{"formula": "brownmillerite (tetracalcium aluminoferrite)", "xc": "HSE06 fit to orders, Monte Carlo", "remark": "classical, and 520 K with the quantum factor", "Néel temperature from HSE06 energy mapping [K]": 371, "experiment": "Néel temperature = 333 K"}
{"formula": "In2O3", "sg": "Ima2", "xc": "HSE06", "mean atomic volume [Å^3/atom]": 12.7, "experiment": "In2O3 (R-3c): volume = 12.61 Å³/atom (diffraction)"}
{"formula": "dichromium boride (Cr₂B)", "sg": "I4/mcm", "xc": "r2SCAN", "E_f [eV per atom]": -0.22}
{"formula": "TeBr", "sg": "C2/m", "xc": "r2SCAN+rVV10", "calculated electronic band gap [eV]": 0.94}
{"formula": "La8Ge5Se", "sg": "I-4", "xc": "r2SCAN", "magnetic moment [μB/atom]": 0.00}
{"formula": "ilmenite cadmium metastannate", "sg": "R3̄", "xc": "r2SCAN", "shear modulus μ [GPa]": 49, "Young's modulus E [GPa]": 134}
{"formula": "Sc₅As₄Te", "sg": "R3̄m", "xc": "r2SCAN", "mean atomic volume [Å^3/atom]": 21.5}
{"formula": "Th₂SnC₂", "sg": "C2/c", "xc": "r2SCAN", "calculated electronic band gap [eV]": 0.00}
{"formula": "HfSi₂O₆(110) surface", "sg": "C2/c", "xc": "r2SCAN", "γ_surf [J/m²]": 1.02}
{"formula": "V₅Te₈", "sg": "C2/m", "xc": "r2SCAN", "shear modulus μ [GPa]": 32, "Young's modulus E [GPa]": 79}
{"formula": "CaMg5", "sg": "P-62m", "xc": "r2SCAN", "shear modulus μ [GPa]": 14, "Young's modulus E [GPa]": 35}
{"formula": "LaGdO2", "sg": "I41/amd", "xc": "r2SCAN", "mean atomic volume [Å^3/atom]": 15.8}
{"formula": "Sc4Pt7Si2", "sg": "Pbam", "xc": "r2SCAN", "calculated electronic band gap [eV]": 0.00}
{"formula": "BaAl₂O(BO₃)₂", "sg": "R32", "xc": "diffusion Monte Carlo on cohesion (with LDA's fixed nodes, against r2SCAN)", "diffusion Monte Carlo correction to the cohesive energy [eV per atom]": -0.03}
{"formula": "tribarium silicate (Ba₃SiO₅)", "sg": "I4/mcm", "case": "element: O, temperature: 1200, vacancies: 2", "xc": "PET-MAD, by classical dynamics", "remark": "an upper limit", "log₁₀ D*(O) (value or upper bound, 1200 K, 2% O vacancies, uMLIP MD) [cm²/s]": -8.07, "log10 partial ionic conductivity of oxygen at 1200 K with 2% of O sites unoccupied (MD with a universal ML force field, value or upper bound) [S/cm]": -2.79}
{"formula": "γ''-iron mononitride", "xc": "PBEsol", "magnetic moment [μB/atom]": 0.00}
{"formula": "Co₅SiB₂(103) surface", "sg": "I4/mcm", "xc": "r2SCAN", "γ_surf [J/m²]": 2.48}
{"formula": "RbInMo2O8", "sg": "P-3m1", "xc": "G0W0 with the Bethe-Salpeter equation (from r2SCAN)", "calculated optical band gap (G0W0-BSE) [eV]": 4.44, "lowest zero-momentum exciton energy E_X (G0W0/BSE) [eV]": 4.45, "calculated E_b of the optical-gap exciton [eV]": 2.50}
{"formula": "Cr₅Ga(011̄1) surface", "sg": "P3̄m1", "xc": "r2SCAN", "γ_surf [J/m²]": 2.40}
{"formula": "ScAlCO", "sg": "R3̄m", "xc": "diffusion Monte Carlo on cohesion (with LDA's fixed nodes)", "DMC cohesive energy [eV per atom]": 6.43}
{"formula": "HfTiN", "sg": "Cmmm", "xc": "r2SCAN", "D_calc [g/cm³]": 9.64, "formation energy ΔE_cp relative to the most competing phases [meV per atom]": 19, "cohesive energy (E_coh) [eV per atom]": 6.67, "total density of states (TDOS) at E_F [per eV per atom]": 0.42}
{"formula": "A-type lanthana", "xc": "the RPA on formation and cohesion (on r2SCAN's orbitals)", "RPA formation energy [eV per atom]": -3.60, "experiment": "formation enthalpy = -428.5 kcal/mol (298 K)"}
{"formula": "KFeTi3O8", "sg": "Cm", "xc": "r2SCAN+U", "shear modulus μ [GPa]": 44, "Young's modulus E [GPa]": 119}
{"formula": "PtCrO₄", "sg": "I4₁md", "xc": "HSE06", "E_f [eV per atom]": -1.19}
{"formula": "YbCuW₂O₈", "sg": "P2/c", "xc": "r2SCAN+U", "remark": "the magnetic order is undecided", "magnetic moment [μB/atom]": 0.08}
{"formula": "RbAlSiO4", "sg": "Pna21", "xc": "HSE06", "calculated min. direct gap [eV]": 6.25, "calculated SOC-corrected band gap [eV]": 6.25}
{"formula": "LiFe₆Ge₄(022̄1) surface", "sg": "R3̄m", "xc": "r2SCAN", "γ_surf [J/m²]": 1.36}
{"formula": "Ag₂MnSiSe₄", "sg": "Pc", "xc": "r2SCAN", "shear modulus μ [GPa]": 14, "Young's modulus E [GPa]": 38}
{"formula": "LaPtSb", "sg": "F4̄3m", "xc": "r2SCAN", "bulk modulus K [GPa]": 92}
{"formula": "Mg₂Si₂As₃P", "sg": "C2", "xc": "r2SCAN", "magnetic moment [μB/atom]": 0.00}
{"formula": "Sc₅Ru₃", "sg": "P6₃/mcm", "xc": "PBEsol", "calculated electronic band gap [eV]": 0.00}
{"formula": "SrBiMnFeO6", "sg": "R3", "xc": "r2SCAN", "maximum local moment m_max [μB]": 3.79, "magnetisation μ_0M [T]": 0.00, "energy of the lowest non-ferromagnetic order relative to the ferromagnetic state [meV per magnetic atom]": -4}